Crystal, Symmetry, Case, Theory, Remark, Result, lab value
HfZrO4, Pmn21, +3% uniaxial strain along [100], HSE06, -, theoretical smallest direct gap 4.973 eV, -
Cs2LiScCl6, "P-3m1, #164", -, PBEsol, -, bulk modulus B 15 GPa, -
ordered Ga0.5Al0.5As0.75P0.25, "Cmm2, #35", -, r2SCAN, without LO-TO splitting, highest optical phonon frequency at Γ 409 cm⁻¹, -
hafnium germanate, "I41/amd, #141", -, MACE-MPA-0 (machine-learned potential), -, cell volume per atom 11.9 Å³ per atom, HfGeO4 (I41/a): volume 10.34 Å³/atom (diffraction)
MgZrRuAg, P4mm, on the lattice of MgZrRuRh, HSE06, -, density of states N(E) averaged over approximately EF ± 0.2 eV 0.374 states/eV per atom; average electron speed at the Fermi level 5.622 10⁵ m/s, -
cubic perovskite calcium ferrate(IV), -, -, v2-sregTM, -, density of states N(E) averaged over approximately EF ± 0.2 eV 0.215 states/eV per atom; electron spin polarization in an energy window around EF -32.73 %; largest local magnetic moment (spin contribution) 2.871 μ_B, "CaFeO3 (Pnma): ordered moment 3.5 μB (for Fe, the larger of two Fe moments, in a spiral model, at 15 K, by neutron diffraction, on a powder)"
ordered Ta0.75Nb0.25Pt, "Fmm2, #42", -, r2SCAN, -, mean bond length at the Ta site for 12-fold coordination 2.845 angstrom, -
TiSnS4, P3m1, -, HLE16, doubtful, me* 0.49 m₀, -
ordered MgTe0.2Se0.8, "Immm, #71", -, r2SCAN+D3(BJ), -, formation energy -1.37 eV/atom, -
LiNbIrIn, F-43m, -, PBEsol, -, me* 0.32 m₀, -
NaAuS2, C2/m, -, TM, -, formation energy -0.51 eV/atom, -
BaSbO3, "R-3, #148", -, HSE12s, -, theoretical bandgap energy 1.64 eV, "BaSbO3 (breathing-distorted cubic perovskite, Fm-3m): smallest direct gap 2.54 eV (powder, 300 K, diffuse reflectance spectroscopy)"
L10 NbIr, -, -1.6% biaxial strain parallel to (110), HSE06, without LO-TO splitting, highest optical phonon frequency at Γ 221 cm⁻¹, -
La3In2, "Immm, #71", -, BLYP, doubtful: it relaxed to a cell whose proportions differ from the given one's by over 8%, bulk modulus B 36 GPa, -
Mg3AlGaO6, "R3m, #160", -, r2SCAN+D4, -, average high-frequency dielectric constant 3.106; static refractive index n(0) averaged over directions 1.762; birefringence n∥ − n⊥ relative to the optic axis -0.009, -
ordered Mg0.2Zn0.8Te, "I-4m2, #119", -, r2SCAN+D4, -, theoretical smallest direct gap 1.981 eV, -
MgGeN2O8, "C2/m, #12", -, PBEsol, -, softest optical mode frequency at q = 0 (negative if unstable) -368.8 cm⁻¹; average high-frequency dielectric constant 4.073; static refractive index n(0) averaged over directions 2.018, -
TaMoPt4, "Pmmm, #47", -, r2SCAN, -, softest optical mode frequency at q = 0 (negative if unstable) 75.68 cm⁻¹, -
NbTi3Sb2P2, "P3m1, #156", "+3% [0001] uniaxial strain, lateral dimensions fixed", HSE06, -, theoretical bandgap energy 0.00 eV, -
chalcopyrite magnesium silicon phosphide, "I-42d, #122", "+2% [110] uniaxial strain, lateral dimensions fixed", r2SCAN, -, softest optical mode frequency at q = 0 (negative if unstable) 135.6 cm⁻¹; average high-frequency dielectric constant 7.745; static refractive index n(0) averaged over directions 2.783, "unstrained MgSiP2 (I-42d): electronic permittivity 7.423 (single crystal, in the basal plane, ellipsometry)"
CsLaPbF6, "P3, #143", -, r2SCAN, -, theoretical smallest direct gap 5.775 eV, -
ordered Cd0.4Hg0.4Zn0.2S, "Imm2, #44", -, AM05+U, -, me* 0.07 m₀, -
Hf3Cu2Zn, "P4/mmm, #123", -, PBEsol, -, formation energy -0.13 eV/atom, -
Ba2CaWO6, C2/m, -1% uniaxial strain along [001], rev-vdW-DF2, -, cell volume per atom 15.0 Å³ per atom, unstrained Ba2CaWO6 (I4/m): volume 14.76 Å³/atom (diffraction)
strontium orthovanadate, "R-3m, #166", -, HISS+SOC, -, theoretical bandgap energy 6.25 eV, "band gap 3.75 eV (powder, UV-vis diffuse reflectance)"
HfRuVSi2, "I-4m2, #119", -, MACE-MPA-0 (machine-learned potential), -, "elastic constant C44 69.90 GPa; VRH Poisson's ratio 0.375; speed of sound (longitudinal, polycrystalline) 5.437 km/s; polycrystalline shear wave velocity 2.429 km/s; elastic Debye temperature θD 329.2 K", -
gurimite (barium orthovanadate), -, -, PBEsol, -, cell volume per atom 15.5 Å³ per atom, volume 15.79 Å³/atom (diffraction)
PdNi2Ga, "P4/mmm, #123", lattice parameters set to PdNi2Al values, r2SCAN+rVV10, -, magnetic moment per atom 0.23 Bohr magnetons per atom, -
MoIrGeSi, "Cmmm, #65", -, optPBE-vdW, -, cell volume per atom 14.5 Å³ per atom, -
ordered CsK0.5Na1.5H2F, "C2, #5", -, PBEsol, -, theoretical bandgap energy 2.88 eV, -
NaBrF2, "P63/mmc, #194", -, BEEF-vdW, -, cell volume per atom 19.5 Å³ per atom, -
lithium tetraiodoaluminate, "I-4, #82", -, SG4, doubtful: it relaxed to a cell whose proportions differ from the given one's by over 8%, mh* (harmonic average over directions) 1.377 m₀, -